{"compound": "ordered Ge1.5Si1.5N4", "space_group": "P-6", "system": "+1% biaxial strain in the (0001) plane", "method": "GGA-PBE", "remark": "without LO-TO splitting", "highest-frequency Γ mode without LO–TO splitting [cm⁻¹]": 940}
{"compound": "Hf3Zr2Se10", "space_group": "P-3m1", "system": "-0.5% biaxial strain in the (0001) plane", "method": "PBE+D3(BJ)", "remark": "without LO-TO splitting", "highest-frequency Γ mode without LO–TO splitting [cm⁻¹]": 266}
{"compound": "InAgTe2", "space_group": "P-4m2", "method": "PET-MAD-S 1.6 (machine-learned potential)", "remark": "without LO-TO splitting", "highest-frequency Γ mode without LO–TO splitting [cm⁻¹]": 172, "experimental value": "InAgTe2 (I-42d): highest zone-centre phonon = 168 cm⁻¹ (far-infrared reflectivity)"}
{"compound": "NbHfCaLiO6", "space_group": "F-43m", "method": "MACE-MPA-0 (machine-learned potential)", "remark": "without LO-TO splitting", "highest-frequency Γ mode without LO–TO splitting [cm⁻¹]": 903}
{"compound": "NiAs2", "space_group": "Fm-3m", "system": "+1.5% uniaxial strain along [110], other dimensions held", "method": "MACE-MPA-0 (machine-learned potential)", "remark": "without LO-TO splitting", "highest-frequency Γ mode without LO–TO splitting [cm⁻¹]": 136}
{"compound": "ordered In0.25Ga0.75Se", "space_group": "P3m1", "system": "+1.2% uniaxial strain along [11-20]", "method": "PBE+D3(BJ)", "remark": "without LO-TO splitting", "highest-frequency Γ mode without LO–TO splitting [cm⁻¹]": 295}
{"compound": "3R-WS2", "system": "-4.5% biaxial strain in the (0001) plane", "method": "PBE+D3(BJ)", "remark": "without LO-TO splitting", "highest-frequency Γ mode without LO–TO splitting [cm⁻¹]": 450, "experimental value": "unstrained WS2 (P63/mmc): highest zone-centre phonon = 438.3 cm⁻¹ (powder, 300 K, infrared reflectance)"}
{"compound": "InOCl", "system": "ultrathin sheet", "method": "SevenNet-l3i5 (machine-learned potential)", "remark": "without LO-TO splitting", "highest-frequency Γ mode without LO–TO splitting [cm⁻¹]": 571}
{"compound": "BAs", "space_group": "P63/mmc", "system": "+1% biaxial strain in the (0001) plane, other dimensions held", "method": "r²SCAN+rVV10", "remark": "without LO-TO splitting", "highest-frequency Γ mode without LO–TO splitting [cm⁻¹]": 806, "experimental value": "unstrained BAs (zinc blende, F-43m): highest zone-centre phonon = 697.7 cm⁻¹ (single crystal, Raman spectroscopy)"}
{"compound": "PbGe3", "space_group": "P-6m2", "method": "MACE-MPA-0 (machine-learned potential)", "remark": "without LO-TO splitting", "highest-frequency Γ mode without LO–TO splitting [cm⁻¹]": 246}
{"compound": "wurtzite CdS", "space_group": "P63mc", "method": "PET-OMAD-S (machine-learned potential)", "remark": "without LO-TO splitting", "highest-frequency Γ mode without LO–TO splitting [cm⁻¹]": 294, "experimental value": "CdS (F-43m): highest zone-centre phonon = 246 cm⁻¹ (film, 4.1 nm, 100 K, in situ resonant Raman)"}
{"compound": "ordered Si1.5Ge0.5C", "space_group": "P3m1", "method": "PET-OMat-S (machine-learned potential)", "remark": "without LO-TO splitting", "highest-frequency Γ mode without LO–TO splitting [cm⁻¹]": 801}
{"compound": "Mg3BiPAs2", "space_group": "P-6m2", "system": "at 2 GPa", "method": "PET-OMAD-S+D3(BJ) (machine-learned potential)", "remark": "without LO-TO splitting", "highest-frequency Γ mode without LO–TO splitting [cm⁻¹]": 447}
{"compound": "LiAsF6", "space_group": "R-3", "system": "+1.12% shear strain between [11-20] and [1-100]", "method": "GGA-PBEsol", "remark": "without LO-TO splitting", "highest-frequency Γ mode without LO–TO splitting [cm⁻¹]": 665, "experimental value": "unstrained LiAsF6 (R-3): highest zone-centre phonon = 712 cm⁻¹ (powder, infrared absorption)"}
{"compound": "GeAsSe", "system": "ultrathin sheet", "method": "SevenNet-l3i5 (machine-learned potential)", "remark": "without LO-TO splitting", "highest-frequency Γ mode without LO–TO splitting [cm⁻¹]": 274}
{"compound": "GeSi3", "space_group": "P2/m", "system": "+2.4% biaxial strain in the (001) plane, other dimensions held", "method": "Tersoff (force field)", "remark": "without LO-TO splitting", "highest-frequency Γ mode without LO–TO splitting [cm⁻¹]": 498, "experimental value": "Si0.75Ge0.25 (diamond-type random alloy, Fd-3m): highest zone-centre phonon = 502 cm⁻¹ (film, 300 K, Raman scattering)"}
{"compound": "Ge3Sn", "space_group": "P-3m1", "system": "+1.6% biaxial strain in the (0001) plane", "method": "GFN1-xTB (tight binding)", "remark": "without LO-TO splitting", "highest-frequency Γ mode without LO–TO splitting [cm⁻¹]": 238}
{"compound": "AlInPSb", "space_group": "Pmm2", "system": "+2% biaxial strain in the (001) plane", "method": "r²SCAN", "remark": "without LO-TO splitting", "highest-frequency Γ mode without LO–TO splitting [cm⁻¹]": 345}
{"compound": "ordered Sn0.2Ge0.2Si0.6", "space_group": "R3m", "method": "MACE-MPA-0 (machine-learned potential)", "remark": "without LO-TO splitting", "highest-frequency Γ mode without LO–TO splitting [cm⁻¹]": 380}
{"compound": "rutile GeO2", "space_group": "P42/mnm", "method": "GGA-PBEsol", "remark": "without LO-TO splitting", "highest-frequency Γ mode without LO–TO splitting [cm⁻¹]": 817, "experimental value": "highest zone-centre phonon = 870 cm⁻¹ (rutile, B2g Raman)"}
{"compound": "LuOCl", "space_group": "P4/nmm", "method": "GGA-PBE", "remark": "without LO-TO splitting", "highest-frequency Γ mode without LO–TO splitting [cm⁻¹]": 573}
{"compound": "TiCuLa2S6", "space_group": "Fm-3m", "method": "MACE-MPA-0 (machine-learned potential)", "remark": "without LO-TO splitting", "highest-frequency Γ mode without LO–TO splitting [cm⁻¹]": 423}
{"compound": "ZnSiN2", "space_group": "R3m", "system": "on the lattice of ZnGeN2", "method": "MACE-MPA-0 (machine-learned potential)", "remark": "without LO-TO splitting", "highest-frequency Γ mode without LO–TO splitting [cm⁻¹]": 878}
{"compound": "Ni2NCl", "space_group": "P-4m2", "method": "MACE-MPA-0 (machine-learned potential)", "remark": "without LO-TO splitting", "highest-frequency Γ mode without LO–TO splitting [cm⁻¹]": 413}
{"compound": "InAuSb2", "space_group": "P-4m2", "method": "LDA", "remark": "without LO-TO splitting", "highest-frequency Γ mode without LO–TO splitting [cm⁻¹]": 182}
{"compound": "antifluorite Rb2Se", "space_group": "Fm-3m", "system": "+2.4% biaxial strain in the (110) plane, other dimensions held", "method": "GGA-PBE", "remark": "without LO-TO splitting", "highest-frequency Γ mode without LO–TO splitting [cm⁻¹]": 87}
{"compound": "L12 PtFe3", "system": "at 9 GPa", "method": "MACE-MPA-0 (machine-learned potential)", "remark": "without LO-TO splitting", "highest-frequency Γ mode without LO–TO splitting [cm⁻¹]": 235}
{"compound": "hcp Ag", "space_group": "P63/mmc", "method": "GGA-PBE", "remark": "without LO-TO splitting", "highest-frequency Γ mode without LO–TO splitting [cm⁻¹]": 158}
{"compound": "NiFeMn", "space_group": "Imm2", "method": "MEAM (force field)", "remark": "without LO-TO splitting", "highest-frequency Γ mode without LO–TO splitting [cm⁻¹]": 233}
{"compound": "NiCo2PtB4", "space_group": "Pm", "method": "MACE-MPA-0 (machine-learned potential)", "remark": "without LO-TO splitting", "highest-frequency Γ mode without LO–TO splitting [cm⁻¹]": 649}
{"compound": "cubic perovskite ZrBaO3", "system": "started as Pm-3m", "method": "GGA-PBEsol", "remark": "without LO-TO splitting", "highest-frequency Γ mode without LO–TO splitting [cm⁻¹]": 502, "experimental value": "highest zone-centre phonon = 516 cm⁻¹ (cubic perovskite, single crystal, infrared reflectivity with Kramers-Kronig analysis)"}
{"compound": "beta-AlCo", "system": "+4.5% uniaxial strain along [111]", "method": "SevenNet-0 (machine-learned potential)", "remark": "without LO-TO splitting", "highest-frequency Γ mode without LO–TO splitting [cm⁻¹]": 257}